Au2HfAl (Fm-3m) | r2SCAN+rVV10 | volume: 17.6 Å³/atom
ZrIn3 (I4/mmm) | r2SCAN+rVV10 | volume: 22.1 Å³/atom
LiNi2Si (Fm-3m) | r2SCAN meta-GGA | volume: 10.3 Å³/atom
ScAu2Al (Fm-3m) | r2SCAN meta-GGA | volume: 17.6 Å³/atom
YCu26 (Fm-3m) | r2SCAN meta-GGA | volume: 12.0 Å³/atom
Ca15NiS16 (I4/mmm), treated as non-magnetic | r2SCAN meta-GGA | volume: 22.6 Å³/atom
Pa3Al (I4/mmm) | r2SCAN+rVV10 | volume: 22.4 Å³/atom
LiSc2Ru (Fm-3m) | r2SCAN meta-GGA | volume: 17.3 Å³/atom
Y2Ir2Al (Immm) | r2SCAN meta-GGA | volume: 20.2 Å³/atom
Ga27BiAs26 (F-43m) | r2SCAN meta-GGA | volume: 23.0 Å³/atom
PtCu26 (Fm-3m) | r2SCAN meta-GGA | volume: 11.6 Å³/atom
Ta2OsB2 (P4/mnc) | r2SCAN+rVV10 | volume: 11.8 Å³/atom
YMg2Si2 (P4/mmm) | r2SCAN meta-GGA | volume: 20.1 Å³/atom
Zn16S15Br (I-43m) | r2SCAN meta-GGA | volume: 20.1 Å³/atom
Mg26MnO27 (Fm-3m) | r2SCAN meta-GGA | volume: 9.3 Å³/atom
Sr2AuO2I (R-3m) | r2SCAN+rVV10 | volume: 24.4 Å³/atom
ordered In0.0625Ga0.9375N (P3m1) | r2SCANh | volume: 11.5 Å³/atom
ordered Ga0.9375Al0.0625N (P3m1) | r2SCANh | volume: 11.2 Å³/atom
hexagonal rhenium diboride | r2SCAN+rVV10 | volume: 9.0 Å³/atom; vs measured: volume 9.08 Å³/atom (diffraction)
BaGaSiH (P3m1) | r2SCAN meta-GGA | volume: 20.8 Å³/atom; vs measured: volume 21.11 Å³/atom (diffraction)
CuMg26O27 (I4/mmm) | r2SCAN meta-GGA | volume: 9.2 Å³/atom
CaCo2Ge2 (I4/mmm) | r2SCAN+rVV10 | volume: 15.8 Å³/atom
Y2Ir2Ga (Immm) | r2SCAN meta-GGA | volume: 20.1 Å³/atom
Ba2AgO2Cl (R-3m) | r2SCAN meta-GGA | volume: 26.0 Å³/atom
Zn16TeS15 (I-43m) | r2SCAN meta-GGA | volume: 20.1 Å³/atom
Y2SbTe (P4/mmm) | r2SCAN+rVV10 | volume: 29.2 Å³/atom
Ca2MgIr2 (Immm) | r2SCAN meta-GGA | volume: 21.4 Å³/atom
Ti3PbC (Pm-3m), treated as non-magnetic | r2SCAN+rVV10 | volume: 15.3 Å³/atom
Ga27SiAs26 (F-43m) | r2SCAN meta-GGA | volume: 22.7 Å³/atom